Simulation summary

ZnAl₂Se₄ [Pmm2, orthorhombic] by HSEsol → theoretical Eg (direct) 2.12 eV, density ρ 4.35 g/cc [measured: ZnAl2Se4 (I-4): band gap 3.5 eV (single crystal, 298 K), density 4.37 g/cm³ (direct experimental density, not x-ray)]
InAlCm₂O₆ [P2₁/c, monoclinic] by r2SCAN meta-GGA → volume per atom 12 Å³/atom
YBiCl₆ [P3̄, trigonal] by DD-r2SCANH with spin-orbit coupling → theoretical band gap 4.3 eV
PbLa4I5 [C2/m] by GGA-PBE → net spin moment 0.0 μB/atom
Ag₃O [P3̄1m, trigonal] by GGA-PBE → density ρ 8.94 g/cc, energy relative to competing phases 23 meV per atom, cohesive energy 2.72 eV/atom, D(EF) 0.18 per eV per atom
rock-salt RbF [Fm3̄m, cubic] by PBE0 → theoretical band gap 8.3 eV [measured: band gap 10.4 eV]
galena (PbS) [Fm3̄m, cubic] by r2SCAN meta-GGA → volume per atom 27 Å³/atom [measured: volume 25.98 Å³/atom (200 K, diffraction)]
Na3SbO4 [P2/c] by HSE06 hybrid DFT → E_form -1.7 eV/atom [measured: Na3SbO4 (phase not stated): formation enthalpy -352 kcal/mol, or -1.91 eV/atom (298 K)]
Ti₅InC₄ [R3̄m, rhombohedral] by r2SCAN meta-GGA → shear modulus of elasticity 140 GPa, Young modulus 335 GPa
KSc₂F₇ [C2, monoclinic], non-spin-polarized by r2SCAN+U → E_form -4.0 eV/atom
Li₈GeO₆ [P6₃cm, hexagonal] by r2SCAN meta-GGA → theoretical Eg (direct) 4.39 eV
MnF2 [P-3m1] by r2SCAN+U → largest atomic magnetic moment 4.31 μB, saturation magnetisation μ_0M_s 0.75 T, energy by which FM order is favored over the best competing order -13 meV per magnetic atom [measured: MnF2 (rutile, P42/mnm): ordered moment 5 μB (for Mn)]